revPBE run on orthorhombic perovskite ScNdO3 finished: bulk modulus B = 149 GPa
LAK run on B2 AlRu (space group Pm-3m) finished: bulk modulus B = 207 GPa; vs experiment: bulk modulus = 208 GPa
PBE0 run on tetragonal La10OSe14 (space group I41/acd) finished: E_form = -2.43 eV/atom
HSE06 hybrid DFT run on Heusler Pd2LiGe finished: cell parameter a = 6.018 Å; vs experiment: a = 6.01 Å (Heusler (L2_1A type), X-ray diffraction)
PBE+D3 run on vulcanite CuTe finished: sound velocity, longitudinal = 3.09 km/s, transverse sound velocity vt = 1.78 km/s, Debye temperature θD = 209 K
r²SCAN-L run on sulvanite Cu3NbS4 (space group P-43m) finished: atomic volume = 20.8 Å3/atom; vs experiment: volume = 20.80 Å³/atom (294 K, diffraction)
PBE+D3 run on tetragonal CoSb2O6 (space group P42/mnm) (remark: D3 may have made this false) finished: E_form = -1.29 eV/atom
r2SCAN meta-GGA run on full-Heusler TiRu2Si finished: calculated energy gap = 0.11 eV; vs experiment: band gap = 0.24 eV (polycrystal)
AM05 run on tetragonal GaAgS2 finished: second-order elastic constant C33 = 83.3 GPa, second-order elastic constant C44 = 29.3 GPa, second-order elastic constant C66 = 36.4 GPa; vs experiment: C33 = 75.8 GPa (chalcopyrite, Brillouin scattering), C44 = 24.1 GPa (chalcopyrite, Brillouin scattering), C66 = 30.8 GPa (chalcopyrite, Brillouin scattering)
B3LYP run on CuAl2-type Fe2B finished: net magnetic moment μ = 1.64 μB/atom; vs experiment: saturation moment per atom = 1.28 μB (Al2Cu type, bulk magnetic measurements)
DFT-LDA run on bromellite (BeO) finished: atomic volume = 6.7 Å3/atom; vs experiment: volume = 6.90 Å³/atom (diffraction)
RPBE run on B2 AuY (space group Pm-3m) finished: E_form = -0.86 eV/atom
r²SCAN+D3 run on hexagonal Fe2Ta (space group P63/mmc) finished: spin moment of tantalum = 0.26 Bohr magnetons, spin moment of iron = 2.51 Bohr magnetons
HSEsol run on cubic Y2O3 (space group Ia-3) finished: calculated energy gap = 5.64 eV; vs experiment: band gap = 5.6 eV (approximate value)
PBEsol-1/2 run on Cr2CdS4 thiospinel, r²SCAN-relaxed geometry finished: calculated energy gap = 1.19 eV; vs experiment: optical gap = 1.6 eV (spinel, 298 K)
PBE0 run on CsCl-type ZnTm finished: bulk modulus B = 69 GPa; vs experiment: bulk modulus = 70.7 GPa (300 K)